Computed values

crystal	space group	theory	equilibrium volume V$_0$ within the random phase approximation (RPA) [Å3/atom]	measured
Li4SrP3	I4/mmm	the RPA on the volume (on r2SCAN's orbitals)	17.50	-
orthorhombic KH$_2$AsO$_4$	-	the RPA on the volume (on r2SCAN's orbitals)	13.11	-
NaSbTeO$_6$	P-31c	the RPA on the volume (on PBEsol's orbitals)	13.37	-
monoclinic NaSbS$_2$	C2/c	the RPA on the volume (on PBEsol's orbitals)	23.73	NaSbS2 (P-1): volume = 23.95 Å³/atom (diffraction)
NaMgBO$_3$	C2/c	the RPA on the volume (on PBEsol's orbitals)	9.98	volume = 10.02 Å³/atom (295 K, diffraction)
La2Au17	R-3m	the RPA on the volume (on r2SCAN's orbitals)	19.53	-
Th$_2$TcAl$_3$	P6$_3$/mmc	the RPA on the volume (on r2SCAN's orbitals)	20.95	-
YO(OH)	P21/m	the RPA on the volume (on r2SCAN's orbitals)	11.01	-
Mg$_3$O(OH)$_4$	P-3m1	the RPA on the volume (on r2SCAN's orbitals)	8.35	-
CrB-type NiB	-	the RPA on the volume (on r2SCAN's orbitals)	8.10	volume = 8.02 Å³/atom (diffraction)
MnCu$_5$	C2/m	the RPA on the volume (on r2SCAN's orbitals)	12.22	-
PdSbTe	P213	the RPA on the volume (on r2SCAN's orbitals)	23.56	volume = 23.27 Å³/atom (diffraction)
thortveitite-type In$_2$Ge$_2$O$_7$	C2/m	the RPA on the volume (on r2SCAN's orbitals)	12.87	volume = 12.73 Å³/atom (300 K, diffraction)
MgHg$_2$Se$_3$	Imm2	the RPA on the volume (on r2SCAN's orbitals)	27.88	-
K$_2$NaAlO$_3$	Cmme	the RPA on the volume (on PBEsol's orbitals)	15.35	-
Ag$_3$BiTe$_3$	R-3	the RPA on the volume (on r2SCAN's orbitals)	27.82	-
wurtzite-derived BeSiN$_2$	-	the RPA on the volume (on r2SCAN's orbitals)	8.36	volume = 8.36 Å³/atom (diffraction)
NaInO	C2/m	the RPA on the volume (on PBEsol's orbitals)	17.48	-
Th$_4$BS$_3$	Cmmm	the RPA on the volume (on r2SCAN's orbitals)	23.04	-
Na$_3$AuO$_2$	P4$_2$/mnm	the RPA on the volume (on PBEsol's orbitals)	17.98	volume = 17.97 Å³/atom (diffraction)
LiMgH3	R3c	the RPA on the volume (on r2SCAN's orbitals)	9.23	-
L12 MnNi3	Pm-3m	the RPA on the volume (on r2SCAN's orbitals)	11.51	volume = 11.60 Å³/atom (diffraction)
Sr(OH)$_2$	Pnma	the RPA on the volume (on r2SCAN's orbitals)	11.63	-
TlGe$_3$SbTe$_5$	R3m	the RPA on the volume (on r2SCAN's orbitals)	29.32	-
SrCuBi	P6$_3$/mmc	the RPA on the volume (on r2SCAN's orbitals)	27.11	-
BaCoSi$_2$	Pmmn	the RPA on the volume (on r2SCAN's orbitals)	20.32	-
Li$_2$PdCl$_4$	Cmce	the RPA on the volume (on r2SCAN's orbitals)	19.81	-
wolframite-type ZnWO$_4$	-	the RPA on the volume (on r2SCAN's orbitals)	11.03	volume = 11.07 Å³/atom (293 K, diffraction)
diaspore-type ScO(OH)	-	the RPA on the volume (on r2SCAN's orbitals)	9.94	-
SrAl$_2$O$_4$	P2$_1$	the RPA on the volume (on r2SCAN's orbitals)	13.77	volume = 13.71 Å³/atom (diffraction)
chalcopyrite AgGaTe$_2$	-	the RPA on the volume (on r2SCAN's orbitals)	30.26	volume = 29.51 Å³/atom (diffraction)
PtTe5	P2/m	the RPA on the volume (on r2SCAN's orbitals)	29.34	-